Crystal  Space group  Case  Method  Remark  Result  lab value
rock-salt TaC  -  -  PBEsol  -  density of electronic states g(E) within roughly 0.2 eV on either side of the Fermi level 0.313 states/eV per atom; ⟨vF⟩ 9.596 10⁵ m/s; Hill shear modulus 230.8 GPa; Hill Young's modulus EH 566.6 GPa; second-order elastic constant C11 777.2 GPa; second-order elastic constant C12 131.5 GPa  shear modulus = 220 GPa (B1, 300 K), Young's modulus = 560 GPa, C11 = 550 GPa (B1, single crystal, neutron data), C12 = 150 GPa (B1, single crystal, neutron data)
GeSiO4  Cmmm  +1% biaxial strain in the (001) plane  LDA  -  CBM effective mass 0.39 m₀  -
monoclinic ordered Ta0.6Nb0.4C  C2/m  -  TPSS  doubtful: it includes the strain energy of another functional's geometry  formation energy from the elements -0.70 eV per atom  -
La2YAl3O9  Cmmm  +2.4% biaxial strain in the (001) plane  HSE06@PBE  -  computed VBM–CBM gap 4.54 eV  -
orthorhombic ZrTa2TiSi4  Pmm2  uniaxial strain ∥ [010]: -0.75%  PBE  -  mean atomic volume 16.2 A^3/atom  -
beta-MnO2  P42/mnm  -  PBEsol  -  unit-cell edge length a 4.376 Å; lattice parameter c 2.832 Å; crystallographic density Dx 5.323 g/cm^3; average nearest-neighbor distance ⟨dNN⟩ 1.867 Å; shortest O–neighbor distance in the first coordination shell 1.867 Å; distance from oxygen to the furthest atom in its first coordination sphere 1.878 Å  a = 4.4 Å (pyrolusite (β, rutile type), approximate, rounded value), density = 5.06 g/cm³ (pyrolusite, single crystal)
NaNbO3  R3c  +1.5% uniaxial strain along [0001]  SevenNet-0 (machine-learned potential)  -  mean atomic volume 12.7 A^3/atom  unstrained NaNbO3 (R3c): volume = 11.93 Å³/atom (84 K, diffraction)
HfAgSn  P-62m  -  PET-OMAD-S (machine-learned potential)  -  lowest zone-center optical phonon frequency (negative if imaginary) 45.32 1/cm  -
orthorhombic Y2O3  Pbcn  -  PBE  -  mean atomic volume 14.3 A^3/atom  Y2O3 (Ia-3): volume = 14.87 Å³/atom (diffraction)
hexagonal WTiMo2S8  P-6m2  -  GFN1-xTB (tight binding)  doubtful: it relaxed to a cell whose proportions differ from the given one's by over 8%  mean atomic volume 17.4 A^3/atom  -
trigonal Nb2SSe2Te  P3m1  -  PBE+D3(BJ)  -  density of electronic states g(E) within roughly 0.2 eV on either side of the Fermi level 0.966 states/eV per atom  -
trigonal GePbCSn  P3m1  -  WC  doubtful: it includes the strain energy of another functional's geometry  formation energy from the elements 0.77 eV per atom  -